First-principles data

- rhombohedral Rb3YI6 (space group R-3, #148): PBEsol volume 49 Å³ per atom
- zinc blende Si0.5Ge0.5, at 3 GPa: r2SCAN volume 21 Å³ per atom
- monoclinic In3GaAs3Sb (space group Pm, #6), -1.5% uniaxial strain along [001]: r2SCAN volume 28 Å³ per atom
- orthorhombic VMoPtNi (space group Pmmm, #47): TM volume 13 Å³ per atom
- orthorhombic AlScIn2N4 (space group Cmmm, #65): revPBE0 volume 11 Å³ per atom
- monoclinic InSb3P2As2 (space group Cm, #8): PBEsol volume 26 Å³ per atom
- tetragonal Y3Au2Ga (space group P4/mmm, #123): PET-MAD-S 1.6 (machine-learned potential) volume 23 Å³ per atom
- monoclinic In2SnBi2 (space group C2/m, #12): HSE06 volume 29 Å³ per atom
- tetragonal Cr3WSb8 (space group P422, #89), -1.2% biaxial strain in the (110) plane: PET-OMat-S (machine-learned potential) volume 20 Å³ per atom
- Ti5Ru3 (space group P4/mmm): PBEsol volume 15 Å³ per atom
- cubic ZnPdP (space group F-43m, #216): vdW-DF-cx volume 16 Å³ per atom
- tetragonal VTaNbC3 (space group P4mm, #99): HSE06 volume 10 Å³ per atom
- Ba2Sr2ZnCd (space group Amm2): vdW-DF3-opt1 volume 39 Å³ per atom
- monoclinic LaAu2Sn2 (space group P2_1/m, #11): BEEF-vdW volume 26 Å³ per atom
- rhombohedral perovskite lanthanum gallate, +3.6% biaxial strain in the (0001) plane: PET-OMat-S (machine-learned potential) volume 13 Å³ per atom [experiment: unstrained LaGaO3 (R-3c): volume = 11.91 Å³/atom (diffraction)]
- tetragonal LaNi2P2 (space group I4/mmm, #139), at 5 GPa: MS0 volume 15 Å³ per atom [experiment: LaNi2P2 (I4/mmm) at ambient pressure: volume = 15.47 Å³/atom (diffraction)]
- orthorhombic Ba2Cu3S5 (space group Cmmm, #65): MACE-MPA-0 (machine-learned potential) volume 24 Å³ per atom
- In2Si2O7 (space group C2/m), +2% uniaxial strain along [001]: vdW-DF-cx volume 12 Å³ per atom [experiment: unstrained In2Si2O7 (C2/m): volume = 11.89 Å³/atom (300 K, diffraction)]
- tetragonal Ca4AsSeSCl (space group I-4m2, #119): WC volume 24 Å³ per atom
- tetragonal Fr2NaBiH2F4 (space group I4/mmm, #139): PET-MAD-S 1.6 (machine-learned potential) volume 20 Å³ per atom
- cubic Ti4Pt4SiGe3 (space group P-43m, #215): LDA volume 17 Å³ per atom
- Sr2SeTe (space group R-3m): r2SCAN volume 34 Å³ per atom
- tetragonal Al2S2Te (space group I4_1md, #109): LDA volume 24 Å³ per atom
- rhombohedral Mg2Zn3SSe4 (space group R3m, #160): HSE06 volume 24 Å³ per atom